Computed values

r2SCAN predicts that orthorhombic Nb8Fe7IrSb8 (Imm2) has an incompressibility of 149 GPa.
r²SCAN+U gives monoclinic Fe11O16 (P2/m) an incompressibility of 151 GPa.
r2SCAN gives Zn2AuInO4 (R-3m) an incompressibility of 145 GPa.
r2SCAN predicts that orthorhombic Zr3O (Imma) has an incompressibility of 140 GPa.
r2SCAN gives tetragonal Co3Ni (I4/mmm) an incompressibility of 217 GPa.
r²SCAN+U predicts that monoclinic InV3O8 (C2) has an incompressibility of 94 GPa.
r2SCAN gives MnRu3 (Pmmn) an incompressibility of 240 GPa.
r2SCAN gives orthorhombic CaFeC2 (Amm2) an incompressibility of 106 GPa.
r2SCAN predicts that tetragonal HfMo4C5 (I4/m) has an incompressibility of 282 GPa.
r2SCAN gives rhombohedral Ti6Mo2Ge (R-3) an incompressibility of 137 GPa.
r²SCAN+rVV10 predicts that tetragonal InTe has an incompressibility of 25 GPa. In experiments on it, the bulk modulus is 28.7 GPa (high-pressure diffraction).
r2SCAN predicts that monoclinic AlPON2 (C2/c) has an incompressibility of 240 GPa.